Computed values

α-AlF3 (R-3c, rhombohedral) (+3% biaxial strain in (0001), no Poisson relaxation) was studied in PBE0@PBE, where its calculated bandgap equals 10.73 eV. Experiment gives unstrained AlF3 (R-3c) a band gap of 11.0 eV (approximate value).

Within LDA, Ta2ZrC3 (I4/mmm) (on the lattice of Hf2ZrC3) is found to have a calculated bandgap of 0.00 eV.

Within LDA, Janus SnSSe (P3m1, trigonal) ((0001)-plane biaxial strain: +3%) is found to have a calculated bandgap of 0.26 eV. Measurements on SnSSe (alloy, P-3m1) find a band gap of 1.59 eV (nanostructure, diffuse reflectance).

CaMg2As2 (P-3m1, trigonal) ((0001)-plane biaxial strain: -0.75%) was studied in HSE06@PBE, where its calculated bandgap equals 2.01 eV.